As measured, Si0.5Ge0.5 (diamond-type random alloy, Fd-3m) has a highest zone-centre phonon of 490 cm⁻¹ (film, 300 K, Raman scattering). According to Tersoff (force field), wurtzite SiGe (space group P63mc) (+2.4% biaxial strain in the (10-10) plane, other dimensions held) (remark: without LO-TO splitting) has a highest zone-center phonon of 427 cm⁻¹.
According to TPSS, FeB-type TiSi (under uniaxial strain of +1% in the [001] direction) has a density of states within about 0.2 eV of the Fermi level of 0.306 states/eV per atom.
According to DFT-PBE, ordered Si1.5Ge1.5N4 (space group Pm) (+0.5% biaxial strain parallel to (001)) has a lattice constant a of 7.906 Å, a lattice constant b of 3.029 Å, a lattice constant c of 7.885 Å, a density of 4.203 g/cm³, a mean distance to the nearest neighbour of 1.774 Å and a shortest distance from Ge to its first shell of neighbours of 1.827 Å.
At the PET-OMAD-S (machine-learned potential) level, Al2In2PSbAs2 (space group C2) shows a formation energy of -0.26 eV per atom.
According to PET-MAD-S 1.6 (machine-learned potential), In2TeS (space group Ima2) (+1.2% biaxial strain in the (001) plane) has a volume of 30.5 Å³ per atom.
According to DFT-r2SCAN, SnHfSr2O6 (space group P4/mmm) (at 4 GPa) (remark: doubtful) has a hole mass (harmonic mean over directions) of 1.323 m_e.
According to DFT-r2SCAN, GeZr3O8 (space group I4/mmm) has a calculated band gap of 0.18 eV.
At the DFT-PBEsol level, ZrS2 (space group P2_1/c) (+0.8% biaxial strain parallel to (010)) shows a hole mass (harmonic mean over directions) of 0.448 m_e, an energy relative to the unstrained cell of 0.477 meV/atom and a mean in-plane stress, positive in tension of 0.714 GPa.